According to r2SCAN, V₅Ge (#65) has a unit cell dimension a of 4.135 angstrom, a b-axis length of 12.31 angstrom, a c-axis lattice parameter of 3.141 angstrom, a mass density of 6.801 g cm⁻³, an average nearest-neighbor distance of 2.556 angstrom and a shortest Ge nearest-neighbour distance of 2.597 angstrom.
At the r2SCAN level, niobium monoarsenide (#109) (under biaxial strain of -1% in the (110) plane) shows a unit cell dimension a of 3.446 angstrom, a c-axis lattice parameter of 11.67 angstrom, a mass density of 8.047 g cm⁻³, an average nearest-neighbor distance of 2.601 angstrom, a shortest As nearest-neighbour distance of 2.601 angstrom and a distance from As to its farthest first-shell neighbor of 2.633 angstrom. Measurements on unstrained NbAs (tetragonal, I41md) find a = 3.454, c = 11.684 Å (powder, 300 K, synchrotron XRD) and a density of 7.93 g/cm³.
According to r2SCAN, Lu₂ZnIn (#123) has a unit cell dimension a of 3.532 angstrom, a c-axis lattice parameter of 7.239 angstrom, a mass density of 9.746 g cm⁻³, an average nearest-neighbor distance of 3.045 angstrom and a mean interatomic distance between lutetium and its 13 nearest neighbouring atoms of 3.243 angstrom.
At the HSE06+D3 level, Li2HfBr6 (P-31m) shows a unit cell dimension a of 6.665 angstrom, a c-axis lattice parameter of 6.451 angstrom, a mass density of 4.495 g cm⁻³ and an average nearest-neighbor distance of 2.630 angstrom.